Simulation summary

## cubic LaNiBi in F-43m, Niᵢ⁰ defect, 24-atom cell, μi = μi(pure element)
PET-OMat-S (machine-learned potential) results
E_form: 1.31 eV

## tetragonal InSb₂AlAs₄ in I-4
HSE06 results
calculated band gap: 0.00 eV

## cubic Mo₃Al₂C in P4₁32, Zn(Al) defect, substitution level 1/16
r2SCAN results
remark: doubtful: the cells may differ in a second way, such as a distortion that only some of them made, so their differences needn't come from the stated change
average of the 12 shortest interatomic distances from the doping site: 2.803 Å

## hexagonal Co₃Ni in P6₃/mmc, Vac(Ni)⁰ defect, cobalt-rich, 24 atoms/cell
r2SCAN results
E_form: 1.66 eV

## orthorhombic Cu2GeSe3 in Imm2, Cd substituting for Ge, 1 in 5
r2SCAN results
unit cell dimension a: 3.935 Å
cell parameter along the b axis: 11.83 Å
cell length c: 5.610 Å
average of the 4 shortest interatomic distances from the doping site: 2.621 Å
relative variation of the volume per atom: 0.878 %

## cubic Ti₆Co₇Al₁₆ in Fm-3m, Zn(Co) defect (site 1 of 2), substitution level 1/7
r2SCAN results
substitution energy: 1.24 eV

## InAl2NP2 in Imm2
SG4 results
remark: doubtful: it includes the strain energy of another functional's geometry
ΔHf: -0.46 eV per atom

## rhombohedral TiV₂NiSi₂(11-20) surface in R-3m, 3.7 Å thick
PBEsol results
E_surf: 1.65 J/m^2

## monoclinic BeTlCl₃(110) surface in C2/m, 6.8 Å thick
PET-OMat-S (machine-learned potential) results
E_surf: 0.07 J/m^2

## rhombohedral AgMnSe₂(11-20) surface in R3m, 3.7 Å thick
PBEsol+DMFT results
remark: not the ground state
largest paramagnetic-state d-shell local moment at long times: 3.771 μB
max. instantaneous d moment: 3.906 μB

## monoclinic TiSnSSe₃ in Pm, two-dimensional (2D) nanosheet, 1-layer slab
rev-vdW-DF2 results
DOS within ~0.2 eV of EF: 0.211 states/eV per atom

## hexagonal MnFeAs(10-10) surface in P-62m, 21.4 Å thick
HISS results
DOS within ~0.2 eV of EF: 0.254 states/eV per atom
spin polarisation near the Fermi level: 22.04 %
maximum site-projected spin moment: 4.125 μB

## cubic RhIn₂(111) surface in Fm-3m, 14.5 Å thick
HISS results
remark: doubtful
DOS within ~0.2 eV of EF: 0.474 states/eV per atom

## monoclinic Ba₂SrWO₆(010) surface in C2/m, 12.0 Å thick
HSE06 results
E_vac − E_VBM: 5.78 eV

## monoclinic PtV₂Te₆ in C2/m
r²SCAN+D3(BJ) results
DOS within ~0.2 eV of EF: 0.621 states/eV per atom
spin polarisation near the Fermi level: 51.66 %
maximum site-projected spin moment: 1.838 μB

## KLaS2 in R-3m
HSE06 results
unit cell dimension a: 4.282 Å
cell length c: 22.04 Å
mass density: 3.447 g/cc
average distance from each atom to its closest neighbor: 2.999 Å
minimum nearest-neighbour distance: 2.908 Å
measured: a = 4.265, c = 21.929 Å (300 K, diffraction)